ordered Hg0.5Zn0.5S (#122) by r2SCAN -> shear modulus G 24 GPa, E-modulus 64 GPa
AlN3Zr4 (#194), Se_i center by r2SCAN -> partial atomic volume of a single added Se atom 7.9 Å³, change in total magnetization of the cell upon insertion of one Se atom 0.00 Bohr magnetons
Cs3GaO3 (C2/m) by an optimally tuned hybrid (PBE-based) -> optimally tuned short-range exact-exchange fraction 24.3 %, spread of the Wannier function used for tuning 2.22 Å²
O5SrZr2 (#62) by derived from a search for surface states (r²SCAN) (remark: may differ on a face or cut of like energy) -> fraction of the bulk semilocal band gap retained at the surface 88 %
BaLa2Se4 (#122) by r²SCAN+rVV10 -> density 6.11 g/cm^3, decomposition energy (negative if stable) -11 meV/atom, energy of cohesion 5.44 eV/atom
Mg2N3V (#36) by r²SCAN+rVV10 -> density 3.29 g/cm^3, decomposition energy (negative if stable) -100 meV/atom, energy of cohesion 5.02 eV/atom
Ni2ZnP (Pnma), (001) surface, no spin by r2SCAN -> surface energy 1.3 J/m2
Ta2Te6W (#12) by r²SCAN+rVV10 -> density 9.08 g/cm^3, decomposition energy (negative if stable) 32 meV/atom, energy of cohesion 4.70 eV/atom, Fermi-level density of states 0.24 per eV per atom
GaIr3La6 (#11) by r2SCAN -> magnetic moment per atom 0.0 Bohr magnetons per atom
NbSe4Zr (#10) by r²SCAN+rVV10 -> layer exfoliation energy 21.8 meV/Å^2, exfoliation energy without dispersion correction 5.44 meV/Å^2
Cu2HgS3SeSi (#8) by HSE06 -> calculated smallest direct gap 1.46 eV, bandgap calculated with spin–orbit coupling (SOC) 1.46 eV, density 5.43 g/cm^3, decomposition energy (negative if stable) 19 meV/atom
K2SiAs2 (Ibam) by r²SCAN+rVV10 -> average volume per atom 29 Å³ per atom
Sr4SiN4 (P-1) by r2SCAN -> density 4.63 g/cm^3, decomposition energy (negative if stable) 44 meV/atom, energy of cohesion 4.46 eV/atom
C54 Si2Ti by isotropic Eliashberg theory in r²SCAN -> T_c (iso. Eliashberg, r2SCAN) 0.0 K
CaCrP2O7 (P-1) by HSE06 -> average volume per atom 12 Å³ per atom; vs experimental value: volume = 11.85 Å³/atom (diffraction)
Ba2GaInO5 (#74) by DD-r²SCANH with spin-orbit coupling -> calculated bandgap energy 4.0 eV
Ca7O32RhSr24 (#6) by r2SCAN -> average volume per atom 16 Å³ per atom
As2CaZn2 (#164) by HSE06+D3 -> magnetic moment per atom 0.0 Bohr magnetons per atom
shannonite CO4Pb2 by HSE06 -> calculated bandgap energy 4.5 eV
Rh3S2SnTl (#166) by HSE06 -> calculated smallest direct gap 0.39 eV
rhombohedral Al4C3, (0001) surface by the study of adsorption in HSE06+D4 (starting from r²SCAN's structures) (remark: at this coverage) -> adsorption energy ΔE_H calculated with HSE06+D4 1.09 eV
AlO3Ta (#12) by HSE06 -> average volume per atom 17 Å³ per atom
Ca2P2Se6 (P21/c) by r2SCAN -> calculated bandgap energy 2.6 eV
wolframite-type ScNbO4 (P2/c), interstitial F by r2SCAN (remark: with the framework broken) -> F binding energy (one added atom) -0.15 eV
NbZn (#227), (211) surface by r2SCAN -> surface energy 1.9 J/m2
HfCoGa (P-62m), (11-21) surface by r2SCAN -> surface energy 2.0 J/m2
TiP-type AsHf, (10-12) surface by r2SCAN -> vacuum work function 3.5 eV
Ge5Yb3 (#189) by r2SCAN -> average volume per atom 21 Å³ per atom
As2Rb2Sn (#72), (010) surface by r2SCAN (remark: on (010), C nearest to As, O to As and Rb) -> r2SCAN energy of CO2 fragments coadsorbed on neighboring sites 1.30 eV
Sr2Sc2O5 (C2/m) by r²SCAN+rVV10 -> density 4.40 g/cm^3, decomposition energy (negative if stable) 104 meV/atom, energy of cohesion 6.40 eV/atom
Lu2O5Zr (#63) by r2SCAN -> shear modulus G 57 GPa, E-modulus 154 GPa
C2O4Ti9 (#165), (0001) surface by r2SCAN -> surface energy 2.1 J/m2